{"compound": "cubic Laves phase ScNi2", "expt.": "formation enthalpy = -129 kJ/mol (give or take 0.024, by direct synthesis calorimetry)", "method": "LAK", "formation energy [eV atom⁻¹]": -0.38}
{"compound": "Na2Ga2GeS6", "space_group": "Fdd2", "method": "HSE06+D3", "formation energy [eV atom⁻¹]": -0.96}